Computed values

Calculations on GaB₃P₄ (P4̄3m, no. 215) with revTPSS yield a volume of 14 A^3/atom.

Calculations on tungsten triselenide (P1̄, no. 2) with PET-OMAD-S (machine-learned potential) yield a volume of 22 A^3/atom.

Calculations on wurtzite aluminium antimonide (P6₃mc, no. 186) (+2.25% biaxial strain in the (0001) plane) with MS2 yield a volume of 30 A^3/atom. In experiments on unstrained AlSb (F-43m), the volume is 28.86 Å³/atom (diffraction).

Calculations on GaAlNP (Cm, no. 8) with DFT (PBE) yield a volume of 16 A^3/atom.

With DFT (PBE), we obtain for ordered Cd₀.₇₅Zn₀.₂₅S (P4̄3m, no. 215) a volume of 25 A^3/atom.

With GFN1-xTB (tight binding), we obtain for ordered Ga₀.₂Al₀.₈As (Imm2, no. 44) a volume of 22 A^3/atom.

Calculations on wurtzite ZnO (P63mc) with MACE-MPA-0+D3(BJ) (machine-learned potential) yield a volume of 12 A^3/atom. As measured, ZnO (P63mc) has a volume of 11.90 Å³/atom (293 K, diffraction).

Calculations on NbGeO₄ (I4̄m2, no. 119) with DFT-LDA yield a volume of 12 A^3/atom.

With GFN1-xTB (tight binding), we obtain for Zr4SSe6Te (P3m1) (+0.5% biaxial strain in the (0001) plane) (remark: doubtful: it relaxed to a cell whose proportions differ from the given one's by over 8%) a volume of 24 A^3/atom.

With DFT (PBE), we obtain for α-titanium (P6₃/mmc, no. 194) (+1.6% biaxial strain in the (0001) plane) a volume of 18 A^3/atom. As measured, unstrained Ti (P63/mmc) has a volume of 17.64 Å³/atom (diffraction).

Calculations on HfMoN₂ (P6̄m2, no. 187) with PET-MAD-S 1.6 (machine-learned potential) yield a volume of 13 A^3/atom.

Calculations on LiLaCdSb₂ (Pmmm, no. 47) with PET-OMat-S (machine-learned potential) yield a volume of 27 A^3/atom.

Calculations on SrSnS₃ (Pnma, no. 62) (+4.5% uniaxial strain along [100]) with DFT (PBEsol) yield a volume of 23 A^3/atom.

Calculations on rock-salt stannous sulfide with DFT (PBE) yield a volume of 25 A^3/atom. Experiment gives SnS (Fm-3m) a volume of 24.39 Å³/atom (diffraction).

Calculations on GaIn3Sb4 (Amm2) with SevenNet-l3i5 (machine-learned potential) yield a volume of 35 A^3/atom.

Calculations on PdWS₄ (Imma, no. 74) with PET-OMat-S (machine-learned potential) yield a volume of 20 A^3/atom.

Calculations on Zn₅HgS₆ (P3m1, no. 156) with r2SCAN meta-GGA yield a volume of 21 A^3/atom.

Calculations on ordered InP₀.₆As₀.₄ (I4̄m2, no. 119) (-1% uniaxial strain along [100]) with MACE-MPA-0 (machine-learned potential) yield a volume of 28 A^3/atom.

Calculations on Fe₂Pt₃Pd₃ (Cmmm, no. 65) (at 20 GPa) with MACE-MPA-0 (machine-learned potential) yield a volume of 14 A^3/atom.

Calculations on InGaAlN₃ (Cm, no. 8) with PET-OMat-S+D3(BJ) (machine-learned potential) yield a volume of 12 A^3/atom.

With PET-OMat-S (machine-learned potential), we obtain for Co₃AgCuIn (P6̄m2, no. 187) (at 2.5 GPa) a volume of 14 A^3/atom.

With PET-OMat-S (machine-learned potential), we obtain for PtIrGeSi (Pmn2₁, no. 31) a volume of 16 A^3/atom.

Calculations on HfZrCN (R3m, no. 160) (-3.6% biaxial strain in the (10-10) plane) with CHGNet 0.3.0 (machine-learned potential) yield a volume of 12 A^3/atom.

Calculations on ordered Hf₀.₅Ti₀.₅CuGe (I4mm, no. 107) (+1.2% biaxial strain in the (110) plane) with DFT (PBEsol) yield a volume of 15 A^3/atom.

With DFT (PBE), we obtain for cubic perovskite magnesium metastannate a volume of 13 A^3/atom.

Calculations on AuSn₈Sb (C222, no. 21) (+1.5% biaxial strain in the (001) plane) with DFT (PBE) yield a volume of 29 A^3/atom.

With r2SCAN+rVV10, we obtain for ZrSiGe₂ (P4̄m2, no. 115) a volume of 25 A^3/atom.

With CHGNet 0.3.0 (machine-learned potential), we obtain for V6O13 (C2/m) a volume of 12 A^3/atom. In the lab, it shows a volume of 11.49 Å³/atom (diffraction).

With DFT-LDA, we obtain for CsBiF4 (R-3m) a volume of 19 A^3/atom.

Calculations on Ge₃SSeTe (Imm2, no. 44) with DFT (PBEsol) yield a volume of 23 A^3/atom.

Calculations on In2GeSiO7 (Cm) (-1% biaxial strain in the (001) plane) with DFT (PBEsol) yield a volume of 12 A^3/atom.

With DFT (PBEsol), we obtain for ordered Ta₀.₅Nb₀.₅N (Pmmn, no. 59) a volume of 10 A^3/atom.